TiTa₂B₄ (Immm, #71) / DFT-PBEsol / average volume per atom 10.0 Å³ per atom
ordered NaSe₀.₂₅S₀.₇₅ (P3m1, #156) / DFT-PBEsol / average volume per atom 22.4 Å³ per atom
ZrTaSn₂S₈ (C2/m, #12) / DFT-r2SCAN / average volume per atom 23.7 Å³ per atom
V3ZnC2 (P63/mmc) / DFT-PBEsol / average volume per atom 10.7 Å³ per atom
NaICl₂ (C2/c, #15), +2% (001) biaxial strain / WC / average volume per atom 31.0 Å³ per atom
zinc blende magnesium selenide (F4̄3m, #216), -1.2% (001) biaxial strain / DFT-PBEsol / average volume per atom 26.0 Å³ per atom
CsRbScInO₄ (P2/m, #10) / DFT-PBEsol / average volume per atom 15.6 Å³ per atom
La₂NiRhGe₆ (Amm2, #38) / GAM / average volume per atom 19.6 Å³ per atom
Ta2W2Ir (I4/mmm) / HISS / average volume per atom 16.2 Å³ per atom
Y₂OH₄ (R3̄m, #166) / DFT-r2SCAN / average volume per atom 9.7 Å³ per atom
MoRu (P4/nmm, #129) / SOGGA11 / average volume per atom 15.1 Å³ per atom
Al₆N₅P (P31m, #157) / PET-OMAD-S (machine-learned potential) / average volume per atom 11.7 Å³ per atom
lead metavanadate (PbV₂O₆) (C2/m, #12) / DFT-HSE06 / average volume per atom 16.5 Å³ per atom
NbV₂Si₆ (C222, #21) / DFT-HSE06 / average volume per atom 13.1 Å³ per atom
BaMgCu₂ (R3̄m, #166) / DFT-PBEsol / average volume per atom 23.8 Å³ per atom
HfVF₆ (Fm3̄m, #225) / DFT-PBEsol / average volume per atom 16.5 Å³ per atom; vs measured: volume 16.25 Å³/atom (diffraction)
Sr₄SeTe₂S (Cmmm, #65) / r²SCAN+rVV10 / average volume per atom 33.1 Å³ per atom
NaAgCdSnS4 (I-4) / vdW-DF3-opt2 / average volume per atom 25.4 Å³ per atom
In₄CN₂O (I4̄2m, #121) / SCAN / average volume per atom 16.0 Å³ per atom
HfMoC2 (P63/mmc) / DFT-PBEsol / average volume per atom 11.0 Å³ per atom
Sc₄Se₃STe₂ (C2, #5), +1% (010) biaxial strain / PET-MAD-S 1.6+D3(BJ) (machine-learned potential) / average volume per atom 26.3 Å³ per atom
orthorhombic nickel germanide (Pnma, #62), under uniaxial strain of -2% in the [001] direction / HSEsol / average volume per atom 12.7 Å³ per atom; vs measured: unstrained NiGe (Pnma): volume 13.40 Å³/atom (diffraction)
LiCd2GaS4 (I-42m), +3% biaxial strain in the (001) plane / DFT-PBEsol / average volume per atom 22.5 Å³ per atom
InMnSn (P4/nmm) / PET-OMat-S (machine-learned potential) / average volume per atom 21.3 Å³ per atom
ZnAlBO₄ (I4̄, #82), P = 8 GPa / PET-MAD-S 1.6 (machine-learned potential) / average volume per atom 9.6 Å³ per atom
Cs₂SrSn₂Se₂S₂ (C2/m, #12) / DFT-r2SCAN / average volume per atom 34.2 Å³ per atom
ordered Cs₀.₅K₀.₅Br (R3̄m, #166), P = 2 GPa / BLYP+D3 / average volume per atom 40.1 Å³ per atom
Ba3SrTa2O9 (P-3m1), -1% biaxial strain in the (0001) plane / DFT-PBEsol / average volume per atom 15.3 Å³ per atom; vs measured: unstrained Ba3SrTa2O9 (P63/mmc): volume 16.34 Å³/atom (diffraction)
CoGeSi (P2₁/m, #11) / DFT-PBEsol / average volume per atom 13.4 Å³ per atom
Na₂Ag₂Al (Immm, #71) / DFT-r2SCAN / average volume per atom 23.0 Å³ per atom
nickel stannate (NiSnO₃) (R3̄, #148) / r²SCAN+rVV10 / average volume per atom 11.0 Å³ per atom
BaCu₂O₃ (Cmmm, #65) / DFT (LDA) / average volume per atom 14.3 Å³ per atom